Compound & Space group & System & Theory & Remark & Result & lab value \\
\hline
GaSnSr & P6$_{3}$/mmc, no. 194 & - & r²SCAN & - & lattice constant a 4.555 Å; lattice constant c 18.992 Å & a = 4.552, c = 18.664 Å (diffraction) \\
polar orthorhombic (Pca21) Hf$_{0.5}$Zr$_{0.5}$O$_{2}$ with Ce on 9.38% of the cation sites & - & stress-free, one quasi-random Zr15Hf14Ce3O64 cell & HSE & not checked against measurements & lattice constant a 5.285 Å; lattice constant b 5.084 Å; lattice constant c 5.114 Å & - \\
polar orthorhombic (Pca21) HfO$_{2}$ with C on 3.12% of the cation sites & - & stress-free, one quasi-random Hf31CO64 cell & HSE & not checked against measurements & lattice constant a 5.246 Å; lattice constant b 5.041 Å; lattice constant c 5.064 Å & - \\
rock salt Zn0.67Mg0.33O with Be on 8.33% of the cation sites & - & stress-free, one quasi-random Zn28Mg16Be4O48 cell & r²SCAN & not checked against measurements & lattice constant a 4.234 Å & - \\
rutile-type TiO$_{2}$ & - & (111) film strained 25% of the way to the lattice of RuO2, space group C2/m, the ideal rutile cell's axes a ≤ b & r2SCAN+rVV10 & not checked against measurements; its symmetry isn't settled & lattice constant a 4.570 Å; lattice constant b 4.570 Å; lattice constant c 2.958 Å; volume per formula unit 30.89 Å³; largest deviation of a cell angle from 90° 0.4 degrees & - \\
polar orthorhombic (Pca21) HfO$_{2}$ with Ce on 9.38% of the cation sites & - & stress-free, one quasi-random Hf29Ce3O64 cell & HSE & not checked against measurements & lattice constant a 5.275 Å; lattice constant b 5.072 Å; lattice constant c 5.103 Å & - \\
wurtzite Zn0.67Mg0.33O with Ga on 12.5% of the cation sites and compensating vacancies on 6.25% of the cation sites & - & stress-free, one quasi-random Zn23Mg16Ga6O48 cell & r2SCAN+rVV10 & not checked against measurements & lattice constant a 3.248 Å; lattice constant c 5.074 Å & - \\
wurtzite AlN with Mg on 12.5% of the cation sites and Hf on 12.5% of the cation sites, with the dopants filling whole columns along c & - & stress-free, Al36Mg6Hf6N48 cell & GGA-PBEsol & not checked against measurements & lattice constant a 3.215 Å; lattice constant c 4.993 Å & - \\
Be$_{2}$Ta$_{3}$ & P4/mbm, no. 127 & - & RPBE & - & lattice constant a 6.5515 Å; lattice constant c 3.3696 Å & a = 6.5, c = 3.32 Å (U3Si2 type) \\
(Mg, W)-codoped w-GaN with Mg on 25% and W on 8.33% of cation sites & - & stress-free, one quasi-random Ga32Mg12W4N48 cell & GGA-PBEsol & not checked against measurements & lattice constant a 3.257 Å; lattice constant c 5.226 Å & - \\
Ba-doped SrTiO$_{3}$ perovskite (2 Ba replacing Sr per 8 f.u.) & - & one quasi-random cell, stress-free, space group Cm, pseudocubic axes a ≤ b ≤ c & r2SCAN+rVV10 & not checked against measurements & lattice constant a 3.915 Å; lattice constant b 3.928 Å; lattice constant c 3.928 Å; volume per formula unit 60.40 Å³; mean bond angle at the anions that join octahedra 175.5 degrees; largest deviation of a cell angle from 90° 0.1 degrees & - \\
layered hexagonal phase of GaN containing calcium at 8.33% and titanium at 8.33% of the cation sites, constrained to stay flat & - & stress-free, one quasi-random Ga40Ca4Ti4N48 cell & r2SCAN+rVV10 & not checked against measurements & lattice constant a 3.381 Å; lattice constant c 4.618 Å & - \\